[r2SCAN+rVV10] K3PaS8Sc3 in #166: electric field gradient V_zz at K = -2.13 ×10²¹ V/m², potassium electric field gradient (EFG) asymmetry parameter = 0.56, size of the K NMR quadrupolar coupling C_Q = 3.11 MHz, highest-frequency K NQR line = 1.63 MHz, electric field gradient V_zz at Sc = 0.50 ×10²¹ V/m², scandium electric field gradient (EFG) asymmetry parameter = 0.47
[r2SCAN+rVV10] CaLa2ScTe4 in #10: elastic modulus c11 = 91.8 GPa, elastic modulus c12 = 27.5 GPa, elastic modulus c13 = 48.2 GPa, elastic modulus c22 = 91.5 GPa, elastic modulus c23 = 49.9 GPa, elastic modulus c33 = 76.1 GPa
[r2SCAN+U] Ba5AlMo2O11 in Pnma: ΔE to next VB (same spin) = 0.00 eV
[r2SCAN] fluorite-type H2Sc: real permittivity ε′ at 633 nm = 6.4, imaginary permittivity ε″ at 633 nm = 8.5
[r2SCAN] Sc12Pd6Bi in Im-3: bulk modulus B_0 = 80 GPa
[r2SCAN] Cs2MnFe(CN)6 in Fm-3m: ⟨V_Bader⟩(Cs) = 40.3 Å^3, ⟨V_Bader⟩(Mn) = 9.8 Å^3, ⟨V_Bader⟩(Fe) = 7.8 Å^3, ⟨V_Bader⟩(C) = 10.3 Å^3, ⟨V_Bader⟩(N) = 21.0 Å^3
[r2SCAN] CuPd5Pt2 in #71: PDOS(E_F) of palladium 4d orbitals per eV per atom of Pd = 1.63, PDOS(E_F) of platinum 5d orbitals per eV per atom of Pt = 1.64, PDOS(E_F) of copper 3d orbitals per eV per atom of Cu = 0.32
[r2SCAN] CCuNa2O7P in #11: conduction-band effective mass = 8.50 m_e
[r2SCAN] LaPd6Sn4 in P-6m2: DOS at the Fermi level (SOC included) = 0.51 per eV per atom
[HSE06] Cs3Y2US6 in C2/m: calculated smallest direct gap = 0.83 eV
[r2SCAN+rVV10] BaS3Sn2 in #15: formation enthalpy = -1.10 eV per atom
[r2SCAN] AlCr2Se6Tl3 in #12: DOS at the Fermi level (SOC included) = 0.07 per eV per atom
[r2SCAN] Al3Ga2PtSc3 in #189: interband contribution to ε_2 at 0.5 eV = 21, interband contribution to ε_2 at 0.75 eV = 40, interband contribution to ε_2 at 1 eV = 27, interband contribution to ε_2 at 1.25 eV = 25, interband contribution to ε_2 at 1.5 eV = 23, interband contribution to ε_2 at 2 eV = 26
[r2SCAN+rVV10] K5SnSb3 in P21/c: average QTAIM charge of K = 0.74 e, average QTAIM charge of Sn = 0.26 e, average QTAIM charge of Sb = -1.33 e
[r2SCAN+rVV10] Ge3PdTe4Y8 in #166: plasma frequency ω_p = 1.75 eV, rms Fermi velocity ⟨v_F²⟩^(1/2) = 2.85 ×10⁵ m/s, bulk resistivity × electron mean free path = 49.5 ×10⁻¹⁶ Ω m², lowest plasma frequency ω_p = 1.72 eV, max. plasma freq. = 1.80 eV, best-axis ρλ = 46.1 ×10⁻¹⁶ Ω m²
[r2SCAN] La(CN2)Cl in P21/m: occupation n_2p per N atom = 3.8, occupied N 2p band center relative to the valence band maximum = -2.82 eV, occupation n_3p per Cl atom = 5.4, occupied Cl 3p band center relative to the valence band maximum = -2.45 eV
[r2SCAN+rVV10] C10H10N2NaO4ReS2 in #2: effective electron mass at 2° to the c direction = 3.7 m_e, electron effective mass at 5° from the normal to the ac plane = 30 m_e
[r2SCAN+rVV10 shifted to the HSE06 gap] C9H13NO4 in #9: real part of the refractive index for E ∥ b at 589 nm = 1.67, refractive index n at 27° from [100] (λ = 589 nm) = 1.70, refractive index (589 nm, 53° from c) = 1.90
[r2SCAN+U+rVV10] C2H14F2Fe2N2O10S2 in #2: occupation n_2p per F atom = 5.7, occupied F 2p band center relative to the valence band maximum = -5.13 eV
[r2SCAN] MgZnPtO4 in Imma: Pugh's ductility index (B/G) = 2.49, P-wave velocity V_P = 5.76 km s⁻¹, shear sound velocity = 2.95 km s⁻¹, Debye velocity = 3.30 km s⁻¹, Debye temperature T_D = 442 K, lower limit of lattice thermal conductivity = 1.3 W/m-K
[r2SCAN] ThV2O7·2H2O in #2: elastic modulus c44 = 17.8 GPa, elastic modulus c55 = 34.0 GPa, elastic modulus c66 = 17.6 GPa, elastic modulus c14 = 10.7 GPa, elastic modulus c15 = -4.3 GPa, elastic modulus c16 = -3.9 GPa
[r2SCAN+rVV10] SbTl in #12: occupation n_6s per Tl atom = 1.8, normalized first moment of the occupied Tl 6s projected density of states about E_F = -5.61 eV, occupation n_6p per Tl atom = 1.3, normalized first moment of the occupied Tl 6p projected density of states about E_F = -4.00 eV, occupation n_5s per Sb atom = 1.7, normalized first moment of the occupied Sb 5s projected density of states about E_F = -9.09 eV
[r2SCAN+rVV10 shifted to the HSE06 gap] Rb2NaInCl6 in Fm-3m: refractive index n (λ → ∞) = 1.67, optical permittivity ε_opt = 2.80, refractive index at 589 nm = 1.70, V_d = 42, direct-transition absorption onset at α = 1 × 10⁴ cm⁻¹ = 5.08 eV, calculated E_onset − E_g = 0.44 eV
[r2SCAN] Nb2V9Zr in #166: intensity reflection coefficient at 450 nm = 58 %, intensity reflection coefficient at 550 nm = 59 %, intensity reflection coefficient at 633 nm = 59 %, intensity reflection coefficient at 650 nm = 60 %
[r2SCAN] ordered Ga0.6Al0.4 in #2 (remark: metallic, and in good metals electrons carry most of the heat): Pugh's ductility index (B/G) = 5.24, P-wave velocity V_P = 4.09 km s⁻¹, shear sound velocity = 1.60 km s⁻¹, Debye velocity = 1.81 km s⁻¹, Debye temperature T_D = 210 K, lower limit of lattice thermal conductivity = 0.61 W/m-K
[r2SCAN] AsGeTa in #129: PDOS(E_F) of tantalum 5d orbitals per eV per atom of Ta = 0.48, PDOS(E_F) of germanium 4s orbitals per eV per atom of Ge = 0.015, PDOS(E_F) of germanium 4p orbitals per eV per atom of Ge = 0.090, PDOS(E_F) of arsenic 4s orbitals per eV per atom of As = 0.011, PDOS(E_F) of arsenic 4p orbitals per eV per atom of As = 0.15
[r2SCAN] O9RuSe3 in #9: elastic modulus c11 = 72.6 GPa, elastic modulus c12 = 32.7 GPa, elastic modulus c13 = 24.5 GPa, elastic modulus c22 = 44.0 GPa, elastic modulus c23 = 25.0 GPa, elastic modulus c33 = 58.1 GPa
[r2SCAN] AgO8P2Ta in #12: calculated smallest direct gap = 2.74 eV, calculated energy gap including spin-orbit interaction = 2.56 eV
[r2SCAN+U+rVV10] Ba2Cl8MnRb in #2: μ_Mn = 3.78 μB
[r2SCAN] CoMg23Y6 in #225: μ_Y = 0.11 μB, μ_Co = -1.01 μB
[r2SCAN] Ca4Ge3In in #25: plasma frequency ω_p = 2.51 eV, rms Fermi velocity ⟨v_F²⟩^(1/2) = 5.64 ×10⁵ m/s, bulk resistivity × electron mean free path = 46.1 ×10⁻¹⁶ Ω m², lowest plasma frequency ω_p = 0.71 eV, max. plasma freq. = 3.59 eV, best-axis ρλ = 23.0 ×10⁻¹⁶ Ω m²
[r2SCAN+rVV10] C5H11NO5S in P-1: volume = 8.4 Å3/atom [experimental value: volume = 8.80 Å³/atom (115 K, diffraction)]